DFT results

With r2SCAN meta-GGA, we obtain for Cd2ZnSTe2 (space group Imm2) (remark: without LO-TO splitting) a highest zone-center phonon frequency of 245 cm-1.
With vdW-DF, we obtain for stannite Ag2CoSnS4 (+1.6% isotropic strain within the (100) plane) a largest spin moment on one atom of 2.260 μB.
Calculations on BaCa3ZnTe5 (space group Cm) with DFT (PBEsol) yield a mean distance from the Zn site to its 6 nearest neighbours of 3.077 Å.
When unstrained InN (P63mc) is measured, the volume is 15.39 Å³/atom (diffraction). With HISS, we obtain for rocksalt indium(III) nitride (space group Fm-3m) (uniaxial strain ε = +1% along [111]) a volume of 12.3 Å³/atom.
With r2SCAN meta-GGA, we obtain for Na2Te5 (space group C2/m) a volume of 34.3 Å³/atom.
Calculations on Ga5P2As2Sb (space group R3m) with DFT (PBEsol) yield a volume of 22.7 Å³/atom.
Calculations on Zr3TaV4Ge4 (space group I4mm) with SOGGA yield a volume of 15.9 Å³/atom.
With r²SCAN0+SOC, we obtain for Sr4MgO5 (space group I4/mmm) a computed smallest direct gap of 5.709 eV.
With PET-OMat-S (machine-learned potential), we obtain for Y4RuAg3 (space group P4/mmm) a lowest optical phonon at the zone centre (negative if imaginary) of 44.85 cm⁻¹.
With DFT (PBEsol), we obtain for MgHg2Zn3S6 (space group P3m1) (at 2 gigapascals) a volume of 21.1 Å³/atom.
Calculations on ordered HgSe0.75S0.25 (space group Amm2) (at 1 gigapascals) with Stillinger-Weber (force field) (remark: without LO-TO splitting) yield a highest zone-center phonon frequency of 349 cm-1.
With DFT-LDA, we obtain for CrAu3 (space group Pm-3m) a density of states within about 0.2 eV of the Fermi level of 0.464 states/eV per atom, a mean Fermi velocity of 4.896 10⁵ m/s, a spin polarisation near the Fermi level of -0.67 % and a largest spin moment on one atom of 3.731 μB.
With DFT (PBEsol), we obtain for Zr5ScRu2Pt4 (space group I4mm) a formation energy of -0.86 eV/atom.
Calculations on Ca2VO3 (space group Immm) with vdW-DF-cx yield a net magnetic moment of 0.00 μB/atom.
With vdW-DF-cx, we obtain for NaN3 (space group I4/mcm) a mean electron effective mass of 1.05 m_e.
Calculations on ordered Ge0.5Si0.5O2 (space group Cmmm) with HSE06 hybrid DFT yield a computed band gap of 5.26 eV.